DFT results

We ran DFT (LDA) on NiTiSi4 in R-3m, rhombohedral and found that its volume is 14.2 Å³ per atom.
When ordered Mg0.5Hg0.5O in P3m1, trigonal is calculated with DFT (LDA), the volume is 13.9 Å³ per atom.
When ZnPtSi in F-43m, cubic is calculated with SevenNet-l3i5 (machine-learned potential), the volume is 17.0 Å³ per atom.
When W2S3Se in Pmm2 (+1% uniaxial strain along [001]) is calculated with GFN1-xTB (tight binding), the volume is 17.6 Å³ per atom.
When beta-Mo2N (biaxial ε∥ = +1.5%, (001) plane) is calculated with PET-OMAD-S (machine-learned potential), the volume is 12.0 Å³ per atom. Experimentally, unstrained Mo2N (I41/amd) has a volume of 11.76 Å³/atom (diffraction).
When MoB in I41/amd (-0.8% biaxial strain in the (001) plane) is calculated with PET-OMAD-S (machine-learned potential), the volume is 10.1 Å³ per atom. As measured, unstrained MoB (I41/amd) has a volume of 10.23 Å³/atom (diffraction).
When rock-salt YSe in Fm-3m (at 1 GPa) is calculated with vdW-DF-cx, the volume is 23.2 Å³ per atom. Experiment gives YSe (Fm-3m) at ambient pressure a volume of 23.76 Å³/atom (diffraction).
When MoAg6 in Fm-3m (-1.5% uniaxial strain along [111]) is calculated with MACE-MPA-0 (machine-learned potential), the volume is 19.5 Å³ per atom.
When Li2AuGa in F-43m is calculated with PW91, the volume is 15.2 Å³ per atom. Experiment gives it a volume of 14.81 Å³/atom (diffraction).
When Pd6TlBBi in P-6, hexagonal is calculated with DFT-r2SCAN, the volume is 16.2 Å³ per atom.
When ZrPbO3 in Amm2, orthorhombic (biaxial ε∥ = +3%, (100) plane) is calculated with PET-MAD-S 1.6 (machine-learned potential), the volume is 15.2 Å³ per atom. As measured, unstrained ZrPbO3 (Amm2) has a volume of 14.36 Å³/atom (diffraction).
When CaSc2Si2O8 in P-3c1 is calculated with PET-OMat-S (machine-learned potential), the volume is 14.9 Å³ per atom.
We ran EAM (force field) on AlCuAgPt in Pmmm, orthorhombic (+0.5% axial strain in the [010] direction) (remark: doubtful: it relaxed to a cell whose proportions differ from the given one's by over 8%) and found that its volume is 14.6 Å³ per atom.
We ran PET-OMat-S (machine-learned potential) on HfZrCN in Pm and found that its volume is 12.4 Å³ per atom.
When ordered Ge0.125Sn0.875 in P-43m, cubic (-0.8% axial strain in the [110] direction) is calculated with DFT-PBEsol, the volume is 33.0 Å³ per atom.
When ZnZr4GeC2 in P-6m2, hexagonal is calculated with SevenNet-0 (machine-learned potential), the volume is 17.1 Å³ per atom.
We ran LAK on body-centered cubic Ag and found that its volume is 19.5 Å³ per atom. Experimentally, Ag (Fm-3m) has a volume of 17.05 Å³/atom (293 K, diffraction).
We ran Stillinger-Weber (force field) on ordered Cd0.5Hg0.5Te in P3m1, trigonal (+2.4% axial strain in the [1-100] direction) and found that its volume is 34.1 Å³ per atom.
We ran DFT-PBEsol on LaOI in P4/nmm and found that its volume is 26.0 Å³ per atom. As measured, LaOI (P4/nmm) has a volume of 26.12 Å³/atom (diffraction).
When InBNAs in R3m, rhombohedral is calculated with DFT-PBEsol, the volume is 14.8 Å³ per atom.
We ran PET-OMAD-S (machine-learned potential) on RhRu in C2, monoclinic (biaxial ε∥ = -1%, (010) plane) and found that its volume is 13.2 Å³ per atom.
When Pb6S5Se in C2/m, monoclinic (biaxial ε∥ = +3%, (001) plane) is calculated with DFT-r2SCAN, the volume is 28.0 Å³ per atom.
When rock-salt MgSe (-0.75% axial strain in the [110] direction) is calculated with DFT-r2SCAN, the volume is 20.4 Å³ per atom.
When WCoBa2O6 in Fm-3m, cubic is calculated with PET-OMat-S (machine-learned potential), the volume is 13.9 Å³ per atom. Experimentally, WCoBa2O6 (Fm-3m) has a volume of 13.33 Å³/atom (diffraction).
We ran PET-OMAD-S (machine-learned potential) on Ti4O5 in I4/m, tetragonal and found that its volume is 9.8 Å³ per atom.
We ran DFT-PBE on TeMoO6 in P4mm, tetragonal and found that its volume is 14.0 Å³ per atom.
When Zn2MgO3 in Cm, monoclinic is calculated with DFT-PBEsol, the volume is 11.9 Å³ per atom.
We ran MACE-MPA-0 (machine-learned potential) on In3PNSb in Imm2, orthorhombic and found that its volume is 25.1 Å³ per atom.
We ran r²SCAN+D3(BJ) on ordered GaP0.75As0.25 in P-4m2, tetragonal (biaxial ε∥ = -2.4%, (001) plane) and found that its volume is 20.3 Å³ per atom.
We ran PBE+D3(BJ) on GaIn2N3 in I-4m2, tetragonal and found that its volume is 14.4 Å³ per atom.
When B2 GaRu in Pm-3m, cubic is calculated with DFT-r2SCAN, the volume is 13.5 Å³ per atom. Experimentally, it has a volume of 13.64 Å³/atom (diffraction).
We ran DFT-PBEsol on InCu2ScO4 in C2/m, monoclinic and found that its volume is 13.1 Å³ per atom.